Simulation summary

* vanadium tungsten bromide V2WBr12 (P-31m, #162): r²SCAN+U+rVV10 (remark: the magnetic order is undecided) largest atomic moment 1.85 μB, magnetisation 0.11 T, lead of parallel spins over the best other order 0.0 meV per magnetic atom
* potassium manganese chloride K3Mn2Cl7 (I4/mmm, #139): r²SCAN+U+rVV10 largest atomic moment 4.42 μB, magnetisation 0.00 T, lead of parallel spins over the best other order -40 meV per magnetic atom
* WBr2F (C2/m, #12): r²SCAN+rVV10 largest atomic moment 0.86 μB, magnetisation 0.00 T, lead of parallel spins over the best other order -138 meV per magnetic atom
* LiAc2Si2O7 (P-421m, #113): DFT-r2SCAN largest atomic moment 0.04 μB, magnetisation 0.06 T, size of the spin polarisation at Fermi level 71 %, lead of parallel spins over the best other order 44 meV per magnetic atom
* Cr-Fe-Be compound CrFeBe4 (F-43m, #216): DFT-r2SCAN largest atomic moment 2.34 μB, magnetisation 0.00 T, size of the spin polarisation at Fermi level 0.0 %, lead of parallel spins over the best other order -21 meV per magnetic atom
* copper palladium titanium selenide CuPdTi2Se4 (C2/m, #12): r²SCAN+rVV10 (remark: the magnetic order is undecided) largest atomic moment 0.46 μB, magnetisation 0.07 T, size of the spin polarisation at Fermi level 74 %, lead of parallel spins over the best other order 3 meV per magnetic atom
* CrB3O6 (Fdd2, #43): DFT-PBE largest atomic moment 2.34 μB, magnetisation 0.00 T, lead of parallel spins over the best other order -4 meV per magnetic atom
* potassium vanadium oxide KV2O3 (Cm, #8): r²SCAN+U largest atomic moment 1.83 μB, magnetisation 0.00 T, lead of parallel spins over the best other order -99.4 meV per magnetic atom
* Co-Ni-Rh compound Co2NiRh (I-4, #82): DFT-r2SCAN largest atomic moment 2.07 μB, magnetisation 1.36 T, size of the spin polarisation at Fermi level 67 %, lead of parallel spins over the best other order 80.6 meV per magnetic atom
* rubidium chromium oxide Rb3Cr4O12 (R3, #146): r²SCAN+U largest atomic moment 2.42 μB, magnetisation 0.00 T, lead of parallel spins over the best other order -3 meV per magnetic atom
* actinium manganese palladium oxide Ac2MnPdO6 (Fm-3m, #225): r²SCAN+U largest atomic moment 3.62 μB, magnetisation 0.00 T, lead of parallel spins over the best other order -95.2 meV per magnetic atom
* potassium nickel palladium fluoride K2NiPdF6 (P4/mbm, #127): r²SCAN+U largest atomic moment 1.72 μB, magnetisation 0.00 T
* cobalt ruthenium chloride CoRuCl6 (R3, #146): r²SCAN+U+rVV10 largest atomic moment 2.63 μB, magnetisation 0.06 T
* calcium chromium fluoride CaCrF4 (I4/mcm, #140): r²SCAN+U largest atomic moment 3.09 μB, magnetisation 0.60 T, lead of parallel spins over the best other order 0.0 meV per magnetic atom
* chromium chloride CrCl3 (P63/mcm, #193): r²SCAN+U+rVV10 largest atomic moment 2.69 μB, magnetisation 0.00 T, lead of parallel spins over the best other order -51 meV per magnetic atom; vs lab value: CrCl3 (phase not stated): saturation magnetisation 0.387 T; CrCl3 (vacancy-ordered CdCl2 type): ordered moment 3 μB (for Cr)
* 1T-LiTiS2 (P-3m1): DFT-HSE06 largest atomic moment 0.78 μB, magnetisation 0.00 T, lead of parallel spins over the best other order -1 meV per magnetic atom
* Mn7Pd6Ge5 (P-62m): DFT-r2SCAN largest atomic moment 4.10 μB, magnetisation 0.74 T, size of the spin polarisation at Fermi level 12 %, lead of parallel spins over the best other order -8 meV per magnetic atom
* sodium nickel oxide NaNi3O5 (P21/m, #11): r²SCAN+U largest atomic moment 1.10 μB, magnetisation 0.41 T, size of the spin polarisation at Fermi level 100 %
* Mn-Ni-Pt compound Mn2NiPt (P4/mmm, #123): DFT-r2SCAN largest atomic moment 3.85 μB, magnetisation 0.00 T, size of the spin polarisation at Fermi level 0.0 %, lead of parallel spins over the best other order -117 meV per magnetic atom
* cadmium vanadium oxide CdVO3 (Pnma, #62): r²SCAN+rVV10 (remark: the magnetic order is undecided) largest atomic moment 0.71 μB, magnetisation 0.18 T, lead of parallel spins over the best other order 1 meV per magnetic atom; vs lab value: net moment 0.2 μB/atom (roughly, at 2 K, by SQUID magnetometry, on a polycrystal)
* calcium europium telluride CaEu2Te3 (P-3m1, #164): DFT-r2SCAN (remark: the magnetic order is undecided) largest atomic moment 6.91 μB, magnetisation 0.79 T, size of the spin polarisation at Fermi level 100 %, lead of parallel spins over the best other order 1 meV per magnetic atom
* Ca2MnTeO6 (Fm-3m, #225): r²SCAN+U largest atomic moment 4.07 μB, magnetisation 0.00 T, lead of parallel spins over the best other order -54 meV per magnetic atom
* sodium magnesium manganese selenide Na2MgMnSe4 (P21/m, #11): DFT-r2SCAN (remark: the magnetic order is undecided) largest atomic moment 3.49 μB, magnetisation 0.21 T, size of the spin polarisation at Fermi level 73 %, lead of parallel spins over the best other order 0.0 meV per magnetic atom
* VO (Pmmn): DFT-r2SCAN largest atomic moment 2.05 μB, magnetisation 0.00 T, lead of parallel spins over the best other order -455 meV per magnetic atom
* NaNiOsO4 (P2/c): r²SCAN+U largest atomic moment 1.64 μB, magnetisation 0.00 T, lead of parallel spins over the best other order -66.9 meV per magnetic atom
* cobalt hydride Co8H (P-3m1, #164): DFT-r2SCAN largest atomic moment 1.99 μB, magnetisation 1.90 T, size of the spin polarisation at Fermi level 59 %, lead of parallel spins over the best other order 19 meV per magnetic atom
* LiCrVS3 (Fddd): DFT-r2SCAN largest atomic moment 2.78 μB, magnetisation 0.00 T, lead of parallel spins over the best other order -56 meV per magnetic atom
* Cr3SnO6 (R-3): r²SCAN+U largest atomic moment 2.42 μB, magnetisation 0.00 T, lead of parallel spins over the best other order -52 meV per magnetic atom
* magnesium manganese aluminum oxide MgMnAlO4 (Imma, #74): r²SCAN+U largest atomic moment 3.36 μB, magnetisation 0.00 T, lead of parallel spins over the best other order -40 meV per magnetic atom
* manganese titanium nitride MnTiN2 (Pna21, #33): DFT-r2SCAN largest atomic moment 3.72 μB, magnetisation 0.00 T, lead of parallel spins over the best other order -197 meV per magnetic atom
* niobium chromium arsenide NbCrAs (Pnma, #62): DFT-PBE largest atomic moment 1.58 μB, magnetisation 0.44 T, size of the spin polarisation at Fermi level 23 %, lead of parallel spins over the best other order 25 meV per magnetic atom
* NaNiVO5 (P-1): DFT-r2SCAN largest atomic moment 1.10 μB, magnetisation 0.00 T